Calculations on W6Mo (No. 69) (uniaxially strained by -0.75% along [010]) with DFT-PBEsol yield a D(E) averaged from about 0.2 eV below to about 0.2 eV above E_F of 0.463 states/eV per atom, a strain energy E_s of 1.399 meV atom⁻¹ and a σ (uniaxial, tension positive) of -3.250 GPa.

Calculations on face-centered cubic Ir with DFT-PBE yield a D(E) averaged from about 0.2 eV below to about 0.2 eV above E_F of 0.962 states/eV per atom, a Fermi-surface average of v_F of 7.583 10⁵ m/s, a Hill-averaged shear modulus G_H of 224.0 GPa, a modulus of elasticity (Hill average) of 553.3 GPa, an elastic stiffness coefficient c11 of 588.1 GPa and an elastic stiffness coefficient c12 of 228.3 GPa. Experiment gives it a shear modulus of 214 GPa, a Young's modulus of 520 GPa (fcc), a C11 of 599.47 GPa (single crystal, 298 K) and a C12 of 242 GPa (single crystal, 300 K).

Calculations on WVS4 (No. 187) with SCAN yield a D(E) averaged from about 0.2 eV below to about 0.2 eV above E_F of 0.137 states/eV per atom, a spin polarization near the Fermi level of -57.37 % and a largest single-site spin moment (m_max) of 0.966 μ_B.

With DFT-PBE, we obtain for MnFeCo2Ni4 (C2/m) a D(E) averaged from about 0.2 eV below to about 0.2 eV above E_F of 1.010 states/eV per atom, a spin polarization near the Fermi level of -12.68 % and a largest single-site spin moment (m_max) of 2.799 μ_B.

Calculations on FeCo4Ni3 (No. 115) with DFT-PBE (remark: doubtful: the average over energy may be far from the value at the Fermi level itself, and can even change the other way) yield a D(E) averaged from about 0.2 eV below to about 0.2 eV above E_F of 0.986 states/eV per atom.

Calculations on Cs2AuTlI6 (No. 123) (at a pressure of 4 GPa) with DFT-r2SCAN (remark: doubtful) yield a D(E) averaged from about 0.2 eV below to about 0.2 eV above E_F of 0.195 states/eV per atom.

With WC, we obtain for Cu6GaSn (No. 25) (ε_biax = -0.8% in the (001) plane) (remark: doubtful: the k-mesh, or the interpolation on it, may be too coarse) a D(E) averaged from about 0.2 eV below to about 0.2 eV above E_F of 0.276 states/eV per atom.

Calculations on a free-standing 2D crystal of HfSnTe4 with DFT-PBE (remark: doubtful) yield a D(E) averaged from about 0.2 eV below to about 0.2 eV above E_F of 0.292 states/eV per atom.

Calculations on hcp Y (No. 194) (uniaxially strained by -0.75% along [11-20]) with LDA (VWN) yield a D(E) averaged from about 0.2 eV below to about 0.2 eV above E_F of 2.029 states/eV per atom and a Fermi-surface average of v_F of 2.514 10⁵ m/s.

With DFT (LDA), we obtain for PtAg3Sn4 (No. 10) a D(E) averaged from about 0.2 eV below to about 0.2 eV above E_F of 0.360 states/eV per atom.

With DFT-PBEsol, we obtain for SiGe (No. 119) a D(E) averaged from about 0.2 eV below to about 0.2 eV above E_F of 0.361 states/eV per atom and a Fermi-surface average of v_F of 13.36 10⁵ m/s.

With DFT-PBEsol, we obtain for RuNiAl2 (No. 225) a D(E) averaged from about 0.2 eV below to about 0.2 eV above E_F of 0.396 states/eV per atom, a Fermi-surface average of v_F of 4.482 10⁵ m/s, a Hill-averaged shear modulus G_H of 92.95 GPa, a modulus of elasticity (Hill average) of 240.8 GPa, an elastic stiffness coefficient c11 of 276.7 GPa and an elastic stiffness coefficient c12 of 156.2 GPa.

With DFT-r2SCAN, we obtain for Hf2Zr3CN4 (No. 166) (ε_biax = +1% in the (0001) plane) a D(E) averaged from about 0.2 eV below to about 0.2 eV above E_F of 0.311 states/eV per atom, a strain energy E_s of 3.448 meV atom⁻¹ and an average in-plane stress (σ_xx + σ_yy)/2 (tensile > 0) of 4.854 GPa.

With DFT (LDA), we obtain for hcp Fe ([1-100]–[11-20] shear strain: +2.25%) a D(E) averaged from about 0.2 eV below to about 0.2 eV above E_F of 1.134 states/eV per atom, a Fermi-surface average of v_F of 3.955 10⁵ m/s, a strain energy E_s of 3.271 meV atom⁻¹ and a τ_shear of 4.867 GPa.

Calculations on WMoO2S2 (No. 187) (at a pressure of 6 GPa) with vdW-DF2 yield a D(E) averaged from about 0.2 eV below to about 0.2 eV above E_F of 0.167 states/eV per atom.

With PBE+D3(BJ), we obtain for TaSTe (No. 160) a D(E) averaged from about 0.2 eV below to about 0.2 eV above E_F of 0.964 states/eV per atom and a Fermi-surface average of v_F of 2.211 10⁵ m/s.